DFT results

[r2SCAN+rVV10+SOC] ZnMg2SSe2 (P3m1), lattice fixed to that of Cd2ZnSSe2: calculated band-gap energy = 2.15 eV
[r2SCAN+D3(BJ)] ordered Ba0.5Ca0.5AuP (P-3m1): calculated band-gap energy = 0.00 eV
[HSE06] Al2RuGa3 (R-3m): calculated band-gap energy = 0.00 eV
[HISS] Rh5Sb3 (Cmmm): calculated band-gap energy = 0.00 eV
[HSE06] ordered In0.2Al0.8N (Imm2): calculated band-gap energy = 3.42 eV [measured: In0.2Al0.8N (alloy, P63mc): band gap 4.44 eV (film, in the basal plane, 300 K, spectroscopic ellipsometry)]
[SCAN+rVV10] Fe6Al3VSi2 (Cmmm), +0.8% uniaxial strain along [001]: calculated band-gap energy = 0.00 eV
[optB88-vdW] Nb2V4N3 (C2): calculated band-gap energy = 0.00 eV
[HSE12] 1T-MoTe2 (P-3m1), on the lattice of VTe2: calculated band-gap energy = 0.00 eV [measured: unstrained MoTe2 (P63/mmc): band gap 1.0 eV (single crystal, resistivity versus temperature)]
[r2SCAN+SOC] CdInGaSe2Te2 (C2), +2.4% uniaxial strain along [001], other dimensions held: calculated band-gap energy = 1.21 eV
[HSE06+D3] CClN (Pmmn), under 1.5 GPa pressure: calculated band-gap energy = 7.02 eV
[HSE12+SOC] WIr5Al4 (P4/mmm): calculated band-gap energy = 0.00 eV
[r2SCAN+D3(BJ)-ATM] scheelite-type lutetium vanadate (I41/a), ε_biax = +1% in the (110) plane: calculated band-gap energy = 2.90 eV [measured: unstrained LuVO4 (I41/amd): band gap 3.8 eV (single crystal)]
[DD-RSH-CAM] ZnLiRbSe2 (I-4m2): calculated band-gap energy = 3.72 eV
[GW (G0W0@HSE06)] ScAuGe (F-43m): calculated band-gap energy = 0.47 eV
[WC] ZnCaGe (F-43m): calculated band-gap energy = 0.00 eV
[HSEsol] V3ZrC4 (Pmmm): calculated band-gap energy = 0.00 eV
[HSEsol] ZnAuRuV (F-43m): calculated band-gap energy = 0.00 eV
[CAM-B3LYP] luzonite-type In0.25Ga0.75N, [110] axis strained by +2%, remaining dimensions unchanged: calculated band-gap energy = 4.86 eV [measured: In0.25Ga0.75N (alloy, wurtzite, P63mc): band gap 2.71 eV (film, spectroscopic ellipsometry)]
[rev-vdW-DF2] Bi2S3 (bismuth sulphide) (R-3c), uniaxial [0001] strain of +1.6%: calculated band-gap energy = 0.95 eV [measured: unstrained Bi2S3 (Pnma): band gap 1.3 eV (direct)]
[mBEEF] AlZn2Cd4 (I4/mmm): calculated band-gap energy = 0.00 eV
[HSE06] ordered AlAs0.4P0.6 (R3m), ε_biax = -1.5% in the (0001) plane: calculated band-gap energy = 1.79 eV
[HSE06] ordered Ga0.75Al0.25P0.25As0.75 (Amm2), ε_biax = +0.75% in the (001) plane: calculated band-gap energy = 1.65 eV
[r2SCAN] Al3PdTi2 (R-3m), lattice fixed to that of Zr2PdAl3: calculated band-gap energy = 0.00 eV
[HSE06] InAl2P3 (I-4m2), +2% biaxial strain in the (001) plane, other dimensions held: calculated band-gap energy = 2.34 eV
[HSE06] SnPb3MgSe5 (R3m), lattice fixed to that of MgPb3SnS5: calculated band-gap energy = 0.00 eV
[optB88-vdW] ordered Ge0.25Si0.75 (P2/m): calculated band-gap energy = 0.45 eV
[HSE06+D3(BJ)] BiSbSeTe2 (P2/m): calculated band-gap energy = 0.50 eV
[HSE06] 2H-carborundum (P63mc), [1-100] axis strained by +2.4%, remaining dimensions unchanged: calculated band-gap energy = 3.26 eV [measured: unstrained SiC (2H, P63mc): band gap 3.2 eV]
[HSE06] Pd5Ti3 (P4/mmm), ε_biax = +0.8% in the (110) plane: calculated band-gap energy = 0.00 eV
[HSE06] RbKLi2Se2 (P4mm), +1.5% biaxial strain in the (110) plane: calculated band-gap energy = 3.22 eV
[HISS] α-elemental boron, ε_biax = -2.4% in the (0001) plane: calculated band-gap energy = 1.78 eV [measured: unstrained B (phase not stated): band gap 1.55 eV (298 K)]
[HLE16] tetragonal lead(II) titanate (P4mm), [110] axis strained by +1.5%, remaining dimensions unchanged: calculated band-gap energy = 1.88 eV